Q: What does MACE-MPA-0+D3(BJ) (machine-learned potential) give for a $\mathrm{V_{S}}^{0}$ center in tetragonal ZrOS (24-atom supercell, referenced to the pure elements)?
A: The E$_f$ is 3.25 eV.

Task: estimate the PET-MAD-S 1.6 (machine-learned potential) result for Na₄Ag₄SeSTe₂ [I4mm].
Answer: E$_f$ -0.69 eV/atom

Task: estimate the PET-MAD-S 1.6 (machine-learned potential) result for Hf$_3$Zr$_3$CN$_5$ [P31m].
Answer: E$_f$ -1.79 eV/atom

Task: estimate the optB86b-vdW result for a $\mathrm{V_{Zr}}^{0}$ center in ZrTi$_2$C$_3$ [P$\bar{3}$m1] (24-atom supercell, referenced to the pure elements) (remark: doubtful: it includes the strain energy of another functional's geometry).
Answer: E$_f$ 8.76 eV

Task: estimate the PBE result for a (11$\bar{2}$0)-oriented InAl$_2$N$_3$ surface [P3m1] (t$_{film}$ = 8.1 Å).
Answer: CBM depth below vacuum 4.10 eV

Task: estimate the r2SCAN+D3(BJ) result for N substituting for O (next to 1 Ga and 3 In) in GaZnInO4 [R3m] (1 in 16).
Answer: total spin moment m$_s$ of the cell 1 Bohr magnetons and largest atomic spin magnetic moment 0.483 Bohr magnetons

Q: What does MACE-MPA-0 (machine-learned potential) give for ScAlInN$_3$ [Cc]?
A: The G$_{Hill}$ is 53.32 GPa, the Young's modulus (Voigt–Reuss–Hill average) is 140.5 GPa, the maximum zone-centre phonon frequency ω$_{max}$ of the modelled cell is 627.1 cm⁻¹, the formation energy referenced to the Cc phases of ScIn$_2$N$_3$ and ScAl$_2$N$_3$ is 23.49 meV atom⁻¹, the Poisson's ratio (Hill) is 0.317 and the polycrystalline longitudinal sound velocity is 6.525 km/s.

Q: What does AM05 give for a neutral Zn-on-In antisite in ScZnInO4 [R3m] (28-atom cell)?
A: The total spin moment m$_s$ of the cell is 0.948 Bohr magnetons and the largest atomic spin magnetic moment is 0.123 Bohr magnetons.

Task: estimate the PBE result for the (10-10) surface of Pb4S3Se [R-3m] (3.7 Å film).
Answer: CBM depth below vacuum 3.56 eV

Task: estimate the PBEsol+D3 result for ZnGeCl$_6$ [C2] (remark: doubtful).
Answer: electron band mass 1.20 m₀

Q: What does PBEsol give for a (010)-oriented Fe$_2$Co$_2$PtNi surface [Amm2] (t$_{film}$ = 3.6 Å)?
A: The workfunction is 4.86 eV.

Q: What does r2SCANh give for a $\mathrm{P_{S}}$ center (site 2 of 2) in Na$_2$AgIn$_3$S$_6$ [C2/m] (substitution level 1/18)?
A: The calculated max. energy gap near E$_F$ is 1.212 eV and the calculated energy separation between the highest filled and lowest empty states is 0.000 eV.

Q: What does r2SCAN+D3(BJ) give for a nanosheet of ordered GaTe$_{0.5}$Se$_{0.5}$ [P6$_3$mc] (2-layer-thick film)?
A: The directionally averaged hole effective mass (harmonic mean) is 2.029 m₀.

Q: What does revPBE give for A15 Ta?
A: The calculated bandgap energy is 0.00 eV.
When Ta (phase not stated) is measured, the band gap is 0 eV (a metal, no gap).

Q: What does PBE give for a nanosheet of GeSb$_2$SeTe$_3$ [R3m] (layer number N = 1) (remark: doubtful)?
A: The VBM depth below vacuum is 4.33 eV.

Task: estimate the PBE+D3(BJ) result for NbMoS$_2$Se$_2$ [P$\bar{6}$m2].
Answer: a 3.290 angstrom and unit-cell edge length c 12.20 angstrom

Q: What does PBE give for a nanosheet of W$_3$S$_4$Se$_2$ (remark: doubtful)?
A: The VBM depth below vacuum is 5.76 eV.

Q: What does r2SCAN give for a (010)-oriented SnPb$_2$S$_3$ surface [Immm] (t$_{film}$ = 8.8 Å)?
A: The CBM depth below vacuum is 3.38 eV.

Q: What does r2SCAN give for the (10-10) surface of SnGe [P63mc] (11.1 Å film, hydrogen-capped)?
A: The calculated bandgap energy is 0.85 eV.

Q: What does r2SCAN give for ullmannite-type PdSbTe?
A: The crystal density is 8.185 g/cm^3, the nearest-neighbor distance averaged over all atoms is 2.730 angstrom, the a is 6.609 angstrom and the average distance between Te and its 4 nearest neighbours is 2.795 angstrom.
When PdSbTe (P213) is measured, a = 6.533 Å.

Task: estimate the HSE06@PBE result for a $\mathrm{V_{O}}^{0}$ center (next to 1 Mg and 3 Zn) in ordered Mg$_{0.5}$Zn$_{0.5}$O [Cm] (32-atom supercell at -2% (10$\bar{1}$0) epitaxial strain).
Answer: calculated max. energy gap near E$_F$ 3.147 eV and calculated energy separation between the highest filled and lowest empty states 3.147 eV
In the lab, Mg0.5Zn0.5O (alloy) shows a band gap of 4.5 eV (film, metastable solid solution).

Task: estimate the PBE+D3(BJ) result for a nanosheet of WMoS$_3$Se [Pm] (layer number N = 1) (remark: doubtful).
Answer: CBM depth below vacuum 4.19 eV

Task: estimate the PBE result for Pt$_3$NiSi$_4$ [Pm].
Answer: electronic density of states near the Fermi level (within about 0.4 eV) 0.278 states/eV per atom

Task: estimate the LDA result for a sheet of AlOCl [Pmmn] (1 layer).
Answer: calculated lowest direct bandgap 5.933 eV